Calculated properties

monoclinic Li3Cs2Br5 (C2/m); HSE06; theoretical direct gap Eg,dir 5.552 eV
Lu2CCl2 (R-3m); HSE06+D3; theoretical direct gap Eg,dir 1.912 eV; hole effective mass (harmonic mean over directions) 0.948 m0
CdK2GeSe4, slab cut parallel to the (100) plane, about 8 Å thick (on the ordered crystal's own axes), with S for the outermost Se; HSE06; theoretical direct gap Eg,dir 2.784 eV
trigonal CuMgAs (P3m1), (11-20) face, 6.2 Å film; HSE12s; theoretical direct gap Eg,dir 0.812 eV
rhombohedral SnS2 (R-3m), 2D slab, 1 layer; HSE06+D3; theoretical direct gap Eg,dir 2.818 eV; hole effective mass (harmonic mean over directions) 0.439 m0; vs observed: bulk SnS2 (P-3m1): smallest direct gap = 2.88 eV (optical measurement)
trigonal SbTeBr (P3m1), 2D slab, 1 layer; HSE06+D3(BJ); theoretical direct gap Eg,dir 2.361 eV; hole effective mass (harmonic mean over directions) 0.743 m0
monoclinic AgP3O8 (C2/m); HSE06; theoretical direct gap Eg,dir 5.155 eV
hexagonal Bi2SrO6 (P63/mcm); HISS; theoretical direct gap Eg,dir 3.494 eV
MgC2 (P42/mnm); MGGAC; theoretical direct gap Eg,dir 3.608 eV
monoclinic NbBa2N3 (C2/c), (0 0 1) face, 13.1 Å film; r²SCAN+D3(BJ); theoretical direct gap Eg,dir 2.296 eV
orthorhombic KHS (Cmcm), (1 0 0) face, 7.0 Å film; r2SCAN; theoretical direct gap Eg,dir 3.654 eV
HgSbTeI (Cm), (010) surface, 6.4 Å film; HISS; theoretical direct gap Eg,dir 1.733 eV
cubic KF (Pm-3m); WC; theoretical direct gap Eg,dir 6.684 eV; vs observed: KF (Fm-3m): band gap = 10.8 eV
orthorhombic AuRbCsP (Ama2); r2SCAN; theoretical direct gap Eg,dir 1.194 eV
monoclinic HgNa2F4 (C2/m); HSEsol; theoretical direct gap Eg,dir 4.436 eV
monoclinic Sc4N2Se3 (C2/m), (0 1 0) face, 5.5 Å film; HSE06; theoretical direct gap Eg,dir 1.493 eV
B-Ta2O5 (C2/c), (001) surface, 8.1 Å film; HSEsol; theoretical direct gap Eg,dir 4.497 eV; vs observed: bulk Ta2O5 (Amm2): band gap = 4.0 eV (powder, diffuse reflectance)
trigonal HfAg2Cl6 (P-31m), 2D slab, 4 layers; HSE06+D3; theoretical direct gap Eg,dir 4.157 eV
monoclinic YHOSe (P21/m); mBEEF; theoretical direct gap Eg,dir 3.502 eV
perovskite GaLuO3, (0 0 1) face, 10.3 Å film; HSE06; theoretical direct gap Eg,dir 4.248 eV
rhombohedral Al2PSb (R3m), (11-20) face, 8.2 Å film; LDA; theoretical direct gap Eg,dir 1.137 eV
monoclinic Ga5PAs3Sb (Cm), (0 1 0) face, 6.0 Å film; HSE06; theoretical direct gap Eg,dir 1.200 eV
monoclinic Zn2SeTe (Cm), (0 1 0) face, 8.3 Å film; SG4; theoretical direct gap Eg,dir 1.814 eV; vs observed: bulk ZnSe0.5Te0.5 (alloy, F-43m): band gap = 2.3 eV
rhombohedral Sr2SbBr (R-3m), (11-20) face, 9.5 Å film; HSE06; theoretical direct gap Eg,dir 1.464 eV